According to SOGGA, LaTeF (space group P4/nmm) has a volume of 22.4 Å³ per atom.
According to MACE-MPA-0 (machine-learned potential), PdIn$_2$ (space group I4/mcm) (ε$_{biax}$ = -0.8% in the (100) plane) has an energy relative to the unstrained cell of 0.767 meV/atom and a mean in-plane stress, positive in tension of -0.738 GPa.
At the DFT (r2SCAN) level, SrZn$_2$Y (space group Fm-3m) shows a density of 5.016 g/cm³, a mean distance to the nearest neighbour of 3.209 Å, a lattice constant a of 7.410 Å and a mean distance from the Zn site to its 8 nearest neighbours of 3.209 Å.
At the hybrid DFT (HSE06) level, BaZnGa (space group P6$_3$/mmc) (using the SrZnGa cell parameters) (remark: doubtful: it relaxed to a cell whose proportions differ from the given one's by over 8%; without LO-TO splitting) shows a top optical phonon of 189 cm⁻¹.
At the DFT (r2SCAN) level, In$_2$SnSe$_4$ (space group C2/m) shows an energy of formation of -0.58 eV per atom.
According to DFT (r2SCAN), RhCuAl$_2$ (space group P4/mmm) has an energy of formation of -0.69 eV per atom.
According to hybrid DFT (HSE06), TaIr$_7$ (space group Fm-3m) has a volume of 14.3 Å³ per atom.
According to v2-sregTM, silver monofluoride (space group I4/mmm) (using the HgF cell parameters) has a computed band gap of 0.00 eV. Experimentally, unstrained AgF (Fm-3m) has a band gap of 2.8 eV (4.8 K).
According to DFT (r2SCAN), PtPdNi$_2$Si$_2$ (space group P4mm) (under uniaxial strain of -1.6% in the [001] direction) has a lattice constant a of 3.564 Å, a lattice constant c of 5.924 Å, a density of 10.48 g/cm³, a mean distance to the nearest neighbour of 2.304 Å, a shortest distance from Pt to its first shell of neighbours of 2.349 Å and a longest distance from Pt to its first shell of neighbours of 2.999 Å.
At the DFT (PBEsol) level, LuInSe$_2$ (space group R3m) (ε$_{biax}$ = +0.5% in the (0001) plane) shows a volume of 26.5 Å³ per atom.
According to hybrid DFT (HSE06), PbSn$_2$S$_3$ (space group P-3m1) (using the PbSn$_2$Se$_3$ cell parameters) has a computed smallest direct gap of 0.381 eV.
According to DFT (PBEsol), MgCdSi2P4 (space group I-4) (+2.4% biaxial strain in the (001) plane) has an energy relative to the unstrained cell of 6.187 meV/atom and a mean in-plane stress, positive in tension of 1.932 GPa.
According to evGW0@r²SCAN, HfSnS$_4$ (space group P3m1) has a computed smallest direct gap of 2.937 eV.
At the hybrid DFT (HSE06) level, Mn$_8$SeTe$_7$ (space group P3m1) (remark: not the ground state) shows a volume of 32.2 Å³ per atom.
According to DFT (r2SCAN), 3R-niobium disulphide (space group R3m) (ε$_{biax}$ = +0.5% in the (0001) plane) has a density of states within about 0.2 eV of the Fermi level of 0.945 states/eV per atom and a mean Fermi velocity of 2.131 10⁵ m/s.
According to PET-OMat-S+D3(BJ) (machine-learned potential), Sc$_5$InGaN$_7$ (space group R3m) has a bulk modulus of 201 GPa.
According to DFT (LDA), Nb$_{10}$AgAu (space group C2/m) has a density of states within about 0.4 eV of the Fermi level of 0.967 states/eV per atom.
At the SevenNet-0 (machine-learned potential) level, Ca6SiGeO2 (space group Imm2) shows a volume of 21.3 Å³ per atom.
At the DFT (PBEsol) level, HfSn$_2$S$_5$Se (space group P3m1) shows a hole mass (harmonic mean over directions) of 0.310 m_e.
According to DFT (LDA), Ba2CdO3 (space group P-3m1) (remark: doubtful: it includes the strain energy of another functional's geometry) has an energy of formation of -2.19 eV per atom.
At the DFT (PBEsol) level, CaPdGaGe (space group R3m) shows an elastic constant C13 of 43.58 GPa, an elastic constant C33 of 79.55 GPa, an elastic constant C44 of 28.75 GPa, a Drude plasma energy (mean over directions) of 4.939 eV, a Drude plasma energy (in the basal plane) of 5.320 eV and a Drude plasma energy (along c) of 4.071 eV.
At the vdW-DF-cx level, MgPtPd$_2$ (space group P4/mmm) (+2% biaxial (001) strain at constant perpendicular cell length) (remark: without LO-TO splitting) shows a top optical phonon of 265 cm⁻¹.
According to DFT (PBEsol), BeCd$_3$Se$_2$Te$_2$ (space group Pmm2) has a hole mass (harmonic mean over directions) of 0.176 m_e, a shear modulus (Hill average) of 17.92 GPa, a Young's modulus (Hill average) of 48.08 GPa, a Poisson's ratio (Hill average) of 0.342 and a longitudinal speed of sound in a polycrystal of 3.626 km/s.
According to rev-vdW-DF2, KNi2Se2 (space group I4/mmm) (at 12 GPa) has a volume of 16.7 Å³ per atom. In the lab, KNi2Se2 (I4/mmm) at ambient pressure shows a volume of 20.49 Å³/atom (diffraction).